LiNbO3-type ZnTiO3 [R3c] by rigid-ion Morse (force field) => V/N 10 Å³/atom
Pd2Nb5Hf [Immm], -2% biaxial strain in the (100) plane by DFT-r2SCAN => V/N 17 Å³/atom
Al5N2PAs2 [Cm] by DFT-PBEsol => V/N 16 Å³/atom
Mo4NbSi [Amm2], +1% uniaxial strain along [001] by DFT-r2SCAN => V/N 15 Å³/atom
AlB2P2As [Imm2], -0.5% biaxial strain in the (100) plane by MACE-MPA-0 (machine-learned potential) => V/N 15 Å³/atom
WCrSb4 [I422] by DFT-r2SCAN => V/N 21 Å³/atom
δ-SnAu, -0.5% uniaxial strain along [0001] by PET-MAD-S 1.6 (machine-learned potential) => V/N 23 Å³/atom [measured: unstrained SnAu (P63/mmc): volume = 22.35 Å³/atom (diffraction)]
In2Al2PAsSb2 [Fmm2], +2% uniaxial strain along [100] by PET-OMat-S (machine-learned potential) => V/N 29 Å³/atom